Calculated properties

Measurements on Ba2Cu3O4Cl2 (I4/mmm) find a = 5.519, c = 13.834 Å (single crystal, single-crystal X-ray diffraction). Ba2Cu3O4Cl2 (I4/mmm) was studied in DFT (r2SCAN), where its a-axis lattice constant equals 5.494 Å and its c lattice constant equals 14.155 Å.
Measurements on Bi2Fe4O9 (Pbam) find a = 7.905, b = 8.428, c = 6.005 Å (diffraction, on the paper's own axes). Bi2Fe4O9 (Pbam) was studied in DFT (LDA), where its a-axis lattice constant equals 7.523 Å, its b equals 8.178 Å and its c lattice constant equals 5.762 Å.
Experiment gives RbBi2 (Fd-3m) a = 9.609 Å (C15). RbBi2 (Fd-3m) was studied in r2SCAN+D4, where its a-axis lattice constant equals 9.586 Å.
As measured, Ni3(BO3)2 (Pnnm) has a = 4.459, b = 5.396, c = 8.297 Å (diffraction, on the paper's own axes). Within r2SCAN+D3, Ni3(BO3)2 (Pnnm) (remark: D3 may have made this false) is found to have an a-axis lattice constant of 4.445 Å, a b of 5.380 Å and a c lattice constant of 8.248 Å.
Measurements on Pd2ZrGa (Fm-3m) find a = 6.375 Å (polycrystal, powder XRD). Pd2ZrGa (Fm-3m) was studied in vdW-DF3-opt2, where its a-axis lattice constant equals 6.414 Å.
Measurements on LaRu4P12 (Im-3) find a = 8.06 Å (powder). Within HSE06+D3, LaRu4P12 (Im-3) is found to have an a-axis lattice constant of 7.940 Å.
In experiments on ZnSnAs2 (I-42d), a = 5.851, c = 11.703 Å (experimental value quoted from earlier work). Within r2SCANh, chalcopyrite ZnSnAs2 is found to have an a-axis lattice constant of 5.855 Å and a c lattice constant of 11.737 Å.
When Mn3Sn (P63/mmc) is measured, a = 5.66, c = 4.52 Å (Ni3Sn (D0_19) type, single-phase alloy near 21.4 at.% Sn, X-ray diffraction). Within revPBE+D3, Mn3Sn (P63/mmc) is found to have an a-axis lattice constant of 5.414 Å and a c lattice constant of 4.338 Å.
Experimentally, Fe3Sn2 (R-3m) has a = 5.344, c = 19.845 Å (rhombohedral). Within HSE06+D3, kagome Fe3Sn2 is found to have an a-axis lattice constant of 5.307 Å and a c lattice constant of 20.109 Å.
In experiments on YAg2 (I4/mmm), a = 3.701, c = 9.201 Å (MoSi2 type). Within MS2, YAg2 (I4/mmm) is found to have an a-axis lattice constant of 3.686 Å and a c lattice constant of 9.221 Å.
When V2O5 (Pmmn) is measured, a = 11.51, c = 4.37 Å (single crystal, on the paper's own axes). Within revPBE+D3, α-V2O5 is found to have an a-axis lattice constant of 3.545 Å, a b of 11.613 Å and a c lattice constant of 4.416 Å.
In experiments on ZnS2 (Pa-3), a = 5.954 Å. Within revPBE, pyrite-type ZnS2 is found to have an a-axis lattice constant of 6.058 Å.
Measurements on BaWO4 (I41/a) find a = 5.612, c = 12.706 Å (scheelite). Within revPBE+D3, scheelite-type BaWO4 is found to have an a-axis lattice constant of 5.662 Å and a c lattice constant of 12.792 Å.
In the lab, K2ZnSn2Se6 (P4/ncc) shows a = 8.151, c = 19.57 Å (293 K, diffraction). Within DFT (LDA), K2ZnSn2Se6 (P4/ncc) is found to have an a-axis lattice constant of 7.939 Å and a c lattice constant of 19.223 Å.
In experiments on NaFeO2 (Pna21), a = 5.672, b = 7.136, c = 5.377 Å (diffraction, on the paper's own axes). beta-NaFeO2 was studied in rVV10, where its a-axis lattice constant equals 5.706 Å, its b equals 7.044 Å and its c lattice constant equals 5.436 Å.
When Ba4Ga4SnSe12 (P-421c) is measured, a = 13.607, c = 6.51 Å (tetragonal). Ba4Ga4SnSe12 (P-421c) was studied in SCAN, where its a-axis lattice constant equals 13.758 Å and its c lattice constant equals 6.515 Å.